Calculated properties

Experimentally, unstrained Te1 Zn1 (F-43m) has a volume of 28.08 Å³/atom (diffraction).
Q: What does BLYP+D3 give for Te1 Zn1 ((001) plane strained biaxially by -1.2%)?
A: The mean atomic volume is 29.4 Å³/atom.